First-principles data

Formula; Symmetry; Theory; V/N [Å³/atom]; experiment
Ba2Mg2BiAsH2; P21/m; MS-PBEl; 25.5; -
Hf-Al-Ga compound Hf2Al5Ga; C222, no. 21; DFT (PBEsol); 16.8; -
Ge8SSe5Sn2Te4; Amm2, no. 38; r2SCAN meta-GGA; 25.6; -
Ta-Mo-Co compound Ta2MoCo5; Pmmm, no. 47; DFT (PBEsol); 12.3; -
Se5TeTi3; P31m, no. 157; rev-vdW-DF2; 22.4; -
W2Ru4IrPt; Amm2; HSE06 hybrid DFT; 14.0; -
NaO (sodium oxide); C2/m, no. 12; r2SCAN meta-GGA; 13.4; NaO (P-62m): volume = 12.48 Å³/atom (diffraction)
Sr2Cd2P3; C2/m; PET-OMAD-S (machine-learned potential); 23.6; -